Calculated properties

Compound & Symmetry & Case & Theory & Remark & Result & experiment \\
\hline
Cu$_4$Co$_8$Sn$_3$Si & R$\bar{3}$m & external pressure of 8 GPa & PBEsol & - & lattice parameter a 4.026 Å; c-axis lattice parameter 39.60 Å; mass density 9.945 g/cm^3; mean nearest-neighbour (NN) spacing 2.396 Å; minimum first-shell coordination distance d$_{min}$ of Sn 2.477 Å; d$_{max}$ from Sn to its first coordination shell 2.860 Å & - \\
TiNbInC & P$\bar{3}$m1 & cell parameters taken from HfNbInC & r²SCAN+SOC & - & N(E) within ~0.2 eV of E$_F$ 0.350 states/eV per atom & - \\
Ni5Al & P4/mmm & - & PET-OMat-S (machine-learned potential) & - & E$_f$ -0.18 eV atom⁻¹ & - \\
CH3Cl3Sn & Pnma & at 2 GPa & r²SCAN0 & - & calculated E$_g$^dir 6.183 eV & - \\
ZrNb$_3$CrN$_5$ & Imm2 & - & PET-OMat-S (machine-learned potential) & - & volume per atom 10.8 Å³ per atom & - \\
Zr$_4$C$_2$PSe & P$\bar{6}$m2 & cell parameters taken from Ti$_4$C$_2$PSe & r²SCAN+SOC & - & calculated E$_{gap}$ 0.00 eV & - \\
CrCo$_2$Ge Heusler alloy & - & -4.5% isotropic strain within the (110) plane & PBEsol & - & volume per atom 10.7 Å³ per atom & - \\
TaPd7 & Fm-3m & - & r²SCAN & - & mass density 12.71 g/cm^3; mean nearest-neighbour (NN) spacing 2.776 Å; lattice parameter a 7.852 Å; mean Pd-site bond distance (CN = 12) 2.776 Å & - \\
Mg2SnSiN4 & I-4 & +2% uniaxial strain along [001] & PBEsol & - & strain energy 1.276 meV atom⁻¹; axial stress under uniaxial loading (tensile positive) 1.791 GPa & - \\
WTi & Cmm2 & - & PET-OMat-S (machine-learned potential) & - & volume per atom 16.4 Å³ per atom & - \\
MgCuSTe & P4/mmm & at 1.5 GPa & HSE06 & - & N(E) within ~0.2 eV of E$_F$ 0.290 states/eV per atom; ⟨v$_F$⟩ 6.421 10⁵ m/s & - \\
VPt3 & Pm-3m & at 3 GPa & v2-sregTM & - & calculated E$_{gap}$ 0.00 eV & - \\
NiCu$_4$Ag$_4$ & I4/mmm & - & PET-OMat-S (machine-learned potential) & - & softest optical mode frequency at q = 0 (negative if unstable) 79.49 1/cm & - \\
YSc$_2$Sb$_3$ & I4/mmm & - & r²SCAN & - & softest optical mode frequency at q = 0 (negative if unstable) 58.81 1/cm & - \\
PuRh3 & Pm-3m & - & r²SCAN & - & ⟨v$_F$⟩ 1.727 10⁵ m/s & - \\
ZnSe & P6$_3$/mmc & - & PBEsol & - & N(E) within ~0.2 eV of E$_F$ 0.162 states/eV per atom; ⟨v$_F$⟩ 3.549 10⁵ m/s; total energy with respect to the P63mc structure (form 1) 271.5 meV atom⁻¹ & - \\
Hf4Pd2AgAu5 & I4mm & I4mm order with 10% unlike pairs & LAK & doubtful: it includes the strain energy of another functional's geometry & E$_f$ -0.51 eV atom⁻¹ & - \\
Au$_2$SnSb & P4/mmm & uniaxial strain ε = +1.6% along [110] & r²SCAN & - & lattice parameter a 4.057 Å; c-axis lattice parameter 5.675 Å; mass density 11.28 g/cm^3; mean nearest-neighbour (NN) spacing 2.837 Å; minimum first-shell coordination distance d$_{min}$ of Sn 2.837 Å; d$_{max}$ from Sn to its first coordination shell 2.894 Å & - \\
In3Ga2As3Sb2 & I-4m2 & - & PBEsol & - & volume per atom 28.4 Å³ per atom & - \\
Ti2Al3 & I4/mmm & - & PET-OMat-S (machine-learned potential) & - & B$_0$ 108 GPa & - \\
wurtzite MgS & P63mc & started as wurtzite & PET-OMAD-S (machine-learned potential) & - & E$_f$ -1.43 eV atom⁻¹ & MgS (Fm-3m): formation enthalpy -346 kJ/mol (298.15 K) \\
CsAgS$_3$ & C2/c & - & PBEsol & without LO-TO splitting & highest phonon wavenumber at q = 0 (without LO–TO splitting) 416 1/cm & - \\
ScPtCo$_2$ & P4/mmm & parallel (FM) spin order & HSE06 & - & magnetic moment 0.74 μ_B/atom & - \\
Mg2IrO4 & P2/m & - & PBEsol & doubtful & volume per atom 10.5 Å³ per atom & - \\
AsN2F5 & Immm & - & r²SCAN+D3(BJ) & doubtful & hole effective mass m$_h$* harmonically averaged over directions 4.159 m_e & - \\
antiferrodistortive SrTiO$_3$ & - & -2% isotropic strain within the (001) plane & MACE-MPA-0 (machine-learned potential) & - & volume per atom 12.0 Å³ per atom & unstrained SrTiO3 (I4/mcm): volume 11.84 Å³/atom (diffraction) \\
MnCo$_2$Fe$_9$ & P4/mmm & - & r²SCAN & doubtful: it relaxed to a cell whose proportions differ from the given one's by over 8% & volume per atom 12.1 Å³ per atom & - \\
Ti3W3Al2C4 & P3m1 & -0.8% uniaxial strain along [0001] & MACE-MPA-0 (machine-learned potential) & - & volume per atom 12.2 Å³ per atom & - \\
Na$_9$NTe$_3$ & Pm$\bar{3}$m & - & PET-MAD-S 1.6 (machine-learned potential) & - & B$_0$ 23 GPa & - \\
AuAgCu$_6$In$_4$ & P3m1 & - & MACE-MPA-0 (machine-learned potential) & without LO-TO splitting & highest phonon wavenumber at q = 0 (without LO–TO splitting) 172 1/cm & - \\
SrCF & C2/m & - & HSE06 & - & lattice parameter a 7.225 Å; b-axis length 4.111 Å; c-axis lattice parameter 7.248 Å; mass density 3.676 g/cm^3; mean nearest-neighbour (NN) spacing 2.086 Å; cell angle beta (conventional cell) 95.40 ° & - \\
CuP$_2$VS$_6$ & P2/c & - & HSE06+D3(BJ) & not the ground state & magnetic moment 0.20 μ_B/atom & - \\